Calculated properties

DFT-HSE06 gives AgNaMnTe2 (F222) a calculated bandgap energy of 1.8 eV. TASK gives Ge2Bi2Te5 (Cm) a calculated bandgap energy of 0.4 eV. PBEsol+SOC predicts that cubic perovskite BaMoO3 (Pm-3m) has a calculated bandgap energy of 0.0 eV. DFT-HSE06 predicts that monoclinic Cu$_2$SiS$_3$ (under 10 GPa) has a calculated bandgap energy of 2.6 eV. Experimentally, Cu2SiS3 (Cc) at ambient pressure has a band gap of 2.56 eV (powder). DD-PBE0 gives Cl1 F1 H8 N2 (F-43m) (under 2.5 GPa) a calculated bandgap energy of 9.4 eV. HSE06+D3(BJ) gives S2 Se5 Sn4 Te1 (P3m1) a calculated bandgap energy of 0.0 eV. DD-PBE0 gives C18H10Cl2 (P-1) (at 4 GPa) a calculated bandgap energy of 1.9 eV. rev-vdW-DF2 gives Hf2Zr2S5Se3 (Pm) a calculated bandgap energy of 0.3 eV. GLLB-SC predicts that Se1 Te2 Zn3 (C222) has a calculated bandgap energy of 0.7 eV. DFT-HSE06 gives Cd2 F1 N1 (Fd-3m) (at the lattice parameters of Ca$_2$NF) a calculated bandgap energy of 0.0 eV. In the lab, unstrained Cd2 F1 N1 (alloy, Fm-3m) shows an optical gap of 2.48 eV (298 K, UV-vis diffuse reflectance). DFT-HSE06 gives Ge2 Pt1 Ru1 Si2 (R-3m) a calculated bandgap energy of 0.0 eV. DFT-HSE06 gives Cu1 Pt2 (Fd-3m) a calculated bandgap energy of 0.0 eV. DFT-HSE06 gives ZrTaAg8 (C2/m) a calculated bandgap energy of 0.0 eV. OFR2 predicts that Al1 Ba2 Bi1 O6 (I4/mmm) (at the lattice parameters of Sr$_2$AlBiO$_6$) has a calculated bandgap energy of 0.3 eV. DFT-HSE06 predicts that F1 O2 Pd1 (C222$_1$) has a calculated bandgap energy of 0.0 eV. DFT-HSE06 predicts that GeO$_2$ (germanium oxide) (I4/m) has a calculated bandgap energy of 4.9 eV. When GeO2 (rutile, P42/mnm) is measured, the band gap is 4.68 eV. DFT-HSE06 predicts that LaCuF6 (R-3m) (on the lattice of AcCuF6) has a calculated bandgap energy of 3.3 eV. DFT-HSE06 predicts that Cd2 Mg1 O5 Zn2 (C222) has a calculated bandgap energy of 2.0 eV. DFT-HSE06 gives Pb2 Sb4 Si1 Sn1 (I-4) a calculated bandgap energy of 0.0 eV. HSE06+D3(BJ) gives C$_{14}$H$_4$S$_{12}$ (P-1) (under 4 GPa) a calculated bandgap energy of 1.6 eV. DFT-HSE06 gives gamma-nickel(II) orthosilicate (under 20 GPa) a calculated bandgap energy of 4.7 eV. rSCAN gives Ba2 Ge4 Ni1 Pt1 Ru2 (P-4m2) a calculated bandgap energy of 0.0 eV. DFT-r2SCAN gives Ca2CuInO3S (P4/nmm) (on the lattice of Sr2CuInO3S) a calculated bandgap energy of 0.5 eV. DFT-HSE06 gives Pt1 S8 W2 Zr1 (P3m1) a calculated bandgap energy of 0.0 eV.